First-principles data

* HfTiGe2Si2 [No. 5], ε_[001] = -0.8%, uniaxial: SCAN density of states within about 0.2 eV of the Fermi energy 0.325 states/eV per atom
* Zr2Ag [No. 139], under an applied pressure of 3 GPa: WC density of states within about 0.2 eV of the Fermi energy 0.675 states/eV per atom, average Fermi velocity 4.110 10⁵ m/s
* Hf3WTi2N6 [No. 12], constrained to the Hf3ZrTi2N6 lattice: DFT (LDA) density of states within about 0.4 eV of the Fermi energy 0.444 states/eV per atom
* carbon [No. 227], under an applied pressure of 1.5 GPa: r2SCAN+rVV10 K_0 463 GPa; vs observed: C (diamond, Fd-3m) at ambient pressure: bulk modulus = 442 GPa (ultrasonic measurement)
* Cu2InAlO4 [No. 164]: MACE-MPA-0 (machine-learned potential) (remark: without LO-TO splitting) highest phonon wavenumber at q = 0 (without LO–TO splitting) 711 cm⁻¹
* rock-salt indium monoarsenide: DFT (LDA) density of states within about 0.2 eV of the Fermi energy 0.570 states/eV per atom, average Fermi velocity 8.597 10⁵ m/s
* InGaAl2Se6 [P-3m1]: PBE+D2 density of states within about 0.2 eV of the Fermi energy 0.364 states/eV per atom
* Cu2ScAlO4 [No. 10]: DFT-PBEsol (remark: doubtful) effective mass of electrons 0.62 m_0
* ZnAuInO4 [No. 160]: DFT-PBEsol a-axis lattice constant 3.526 angstrom, lattice constant c 25.25 angstrom, crystal density 8.083 g/cm^3, average nearest-neighbor distance ⟨d_NN⟩ 2.076 angstrom
* Ta3W2C5 [No. 166], under an applied pressure of 6 GPa: DFT-r2SCAN (remark: doubtful) density of states within about 0.2 eV of the Fermi energy 0.308 states/eV per atom
* SnSiC2 [P63mc], P3m1 order with 50% unlike pairs: PET-OMAD-S+D3(BJ) (machine-learned potential) energy relative to the P3m1 ordering with 25% unlike pairs -4.310 meV/atom
* manganese nickel nitride [No. 221], ε_[001] = -1.5%, uniaxial: DFT-PBE density of states within about 0.2 eV of the Fermi energy 1.023 states/eV per atom, spin polarisation of the electronic states near the Fermi level 3.25 %, maximum local spin moment 2.233 μ_B